Calculated properties

crystal, symmetry, case, lab value, functional, remark, result
Mg2InSbN4, Pc, (010) surface, -, r2SCAN+rVV10, -, E_vac − E_VBM 5.09 eV
ZnMoN2, P63mc, compare: mixture, -, LDA against the same mixture relaxed again, -, ΔE_LDA vs. competing-phase mixture -41 meV per atom
V4Sr4O11, No. 15, -, -, HSE06, -, computed band gap 1.68 eV
Ga2AlN3, Imm2, -, "Ga2AlN3 (alloy, P63mc): band gap = 4.09 eV (film, photoluminescence peak)", HSE06, -, computed minimum direct band gap 3.79 eV; computed band gap including spin-orbit coupling 3.78 eV
tetradymite-type Bi2Te2Se, R-3m, -, "Bi2Te2Se (alloy, R-3m): bulk modulus = 38.3 GPa (synchrotron powder diffraction)", r2SCAN+rVV10, -, bulk elastic modulus 30 GPa
V8In7MnO32, No. 2, -, -, HSE06, -, computed band gap 3.04 eV
Pt3P2S8, No. 164, -, -, r2SCAN+rVV10, -, bulk elastic modulus 18 GPa
Zr15GeO32, No. 1, -, -, r2SCAN0, -, computed band gap 6.33 eV
GeSi15F64, P-43m, -, -, r2SCAN, -, net spin moment 0.00 μB/atom
Li2BeSiO4 (lithium beryllium silicate), No. 7, (032) surface plane, -, r2SCAN, may be polar, surface energy γ 1.04 J/m^2
Hg3Hf5, No. 140, -, -, r2SCAN, -, shear modulus 45 GPa; Young's modulus E 122 GPa
TiPr7Cs24O24, No. 8, -, -, r2SCAN0, 4f moments left out; the magnetic order is undecided, largest site-resolved magnetic moment 0.03 μB; magnetization 0.01 T
AgAl3As2Te2, P-4m2, -, -, HSE06, -, net spin moment 0.00 μB/atom
V2TaC2, No. 166, dilute solid solution of chromium, -, PBEsol, -, V-site substitutional solution enthalpy of Cr 0.63 eV; solution energy of Cr on the V site at saturation 0.63 eV; misfit volume of substitutional chromium on the vanadium sublattice -1.6 Å³
SnBeSb2, No. 122, -, -, HSEsol, -, atomic volume 27.2 A^3/atom
CuRhBa2, No. 194, -, -, vdW-DF-cx, -, atomic volume 33.3 A^3/atom
Cs2SbF5, No. 63, -, -, r2SCAN+rVV10, -, E_f -2.89 eV per atom
pyrite-type copper ditelluride, -, -, -, r2SCAN, -, mass per unit volume 7.24 g/cm3; ΔE vs. competing phases 56 meV per atom; E_coh per atom 2.82 eV per atom; electronic density of states at the Fermi level N(EF) 0.60 per eV per atom
Si2BP, No. 122, -, -, r2SCAN, -, atomic volume 15.2 A^3/atom
MoIn31O32, No. 107, -, -, r2SCAN, -, mass per unit volume 5.95 g/cm3; ΔE vs. competing phases 31 meV per atom; E_coh per atom 4.19 eV per atom
ordered KTe0.5S1.5, No. 14, -, -, HSE06, -, computed band gap 3.25 eV
thallium indium disulfide-III, -, (0001) surface plane, -, r2SCAN, -, surface energy γ 0.18 J/m^2
CaPdHg5, P4/mmm, -, -, r2SCAN, -, bulk elastic modulus 49 GPa
GeAs2Se4, No. 166, -, -, rev-vdW-DF2, -, E_f -0.15 eV per atom
Pr6SiN4, No. 63, -, -, r2SCAN, -, atomic volume 20.7 A^3/atom
cubic calcium zirconium oxide, No. 221, -, CaZrO3 (Pnma): Young's modulus = 180 GPa (ceramic), r2SCAN, -, shear modulus 91 GPa; Young's modulus E 231 GPa
ZrTe2, Fd-3m, -, -, r2SCAN, -, net spin moment 0.00 μB/atom
Ga3LaCaO7, No. 4, -, -, r2SCAN, -, mass per unit volume 4.99 g/cm3; ΔE vs. competing phases -3 meV per atom; E_coh per atom 5.54 eV per atom
Zr5Al3N, P63/mcm, interstitial Cl, -, r2SCAN, in a cell of 18 atoms, Eb of one added Cl atom 0.15 eV; lattice volume expansion due to a single chlorine interstitial 17.8 Å³
BaCuGa2, Cmcm, -, -, r2SCAN+rVV10, -, net spin moment 0.00 μB/atom
Be4CdTe5, No. 119, -, -, r2SCAN, -, ΔE for the lowest-energy site swap of two unlike atoms 0.15 eV
perite BiPbO2Cl, -, -, "optical gap = 2.45 eV (at an unstated temperature, by diffuse reflectance, on a powder)", r2SCAN+rVV10, -, computed band gap 2.45 eV